Ag2HPO4 (P3112): calculated and measured properties

Volume: measured: 12.46 Å³/atom (diffraction) | calculated: r2SCAN 12.43 Å³/atom
Lattice constant c: measured: 9.015 Å (diffraction) | calculated: r2SCAN 8.621 Å
Lattice constant a: measured: 6.19 Å (diffraction) | calculated: r2SCAN 6.321 Å